Calculated properties

Ba₂ZnN₂ (I4/mmm, #139) by PBE -> cell volume per atom 22.9 Å³ per atom [lab value: volume = 22.51 Å³/atom (diffraction)]
MnPtSi (Pnma, #62), without spin polarization by r²SCAN -> cell volume per atom 12.6 Å³ per atom
LiMgNiH₆ (F4̄3m, #216) by r²SCAN -> cell volume per atom 7.0 Å³ per atom
RbTlSe₂ (I4̄m2, #119) by r2SCAN+rVV10 -> cell volume per atom 31.5 Å³ per atom
Cr₂TiO₈ (C2/m, #12) by r2SCAN+U -> cell volume per atom 14.0 Å³ per atom
LiMnF4 (R3) by r2SCAN+U -> cell volume per atom 15.6 Å³ per atom
Tl2Ti2O7 (C2) by HSE06 -> cell volume per atom 16.4 Å³ per atom
Sr2Ru3PdAs4 (C222) by r²SCAN -> cell volume per atom 20.3 Å³ per atom
CaY₄Ni₂Bi (I4/mcm, #140) by r²SCAN -> cell volume per atom 25.2 Å³ per atom
BaMgAsH (P4/nmm) by r²SCAN -> cell volume per atom 23.2 Å³ per atom
MgAg₃Al₂ (P3̄m1, #164), without spin polarization by r²SCAN -> cell volume per atom 16.6 Å³ per atom
Sr₂GeS₄ (P2₁/m, #11) by r²SCAN -> cell volume per atom 25.4 Å³ per atom
FeV₂S₄ (C2/m, #12) by r²SCAN -> cell volume per atom 16.6 Å³ per atom
Ga₂SiBr₆ (P1̄, #2) by r2SCAN+D4 -> cell volume per atom 34.5 Å³ per atom
RbNb₂O₄ (Cmc2₁, #36) by r²SCAN -> cell volume per atom 15.3 Å³ per atom
Sc5OsPb3 (P63/mcm) by r²SCAN -> cell volume per atom 22.9 Å³ per atom
GaBr₃ (I222, #23) by r2SCAN+D4 -> cell volume per atom 32.8 Å³ per atom [lab value: GaBr3 (P21/c): volume = 32.76 Å³/atom (diffraction)]
Li₅CuTe₃ (Imm2, #44) by r²SCAN -> cell volume per atom 21.9 Å³ per atom
RbMnWBr6 (Pmma) by r2SCAN+U+rVV10 -> cell volume per atom 34.8 Å³ per atom
Ra₂CrNbO₆ (Fm3̄m, #225) by r2SCAN+U -> cell volume per atom 13.6 Å³ per atom
Mg7Pd (P21/m) by r²SCAN -> cell volume per atom 20.2 Å³ per atom
ZnBe2MoN4 (I-4) by r2SCAN+rVV10 -> cell volume per atom 9.7 Å³ per atom
LiPF6 (R3) by r²SCAN -> cell volume per atom 10.4 Å³ per atom
Pb₂FeO₃Br (P4/nmm, #129) by r2SCAN+U+rVV10 -> cell volume per atom 17.0 Å³ per atom
Ruddlesden-Popper K₃Zn₂F₇ by r²SCAN -> cell volume per atom 14.4 Å³ per atom [lab value: volume = 14.54 Å³/atom (diffraction)]
NiCuAl3 (P3m1) by PBEsol -> cell volume per atom 13.9 Å³ per atom
ZnMnS₂ (Pna2₁, #33) by r²SCAN -> cell volume per atom 20.5 Å³ per atom
V₃F₈ (R3̄, #148) by r2SCAN+U -> cell volume per atom 12.0 Å³ per atom
K5BiO4 (Cm) by r²SCAN -> cell volume per atom 22.8 Å³ per atom
RbCd₃As₃ (Pm3̄n, #223) by r2SCAN+rVV10 -> cell volume per atom 29.5 Å³ per atom
zinc-blende GeC (F4̄3m, #216) by r²SCAN -> cell volume per atom 11.9 Å³ per atom
GdAu₂Al (Fm3̄m, #225) by r²SCAN -> cell volume per atom 20.0 Å³ per atom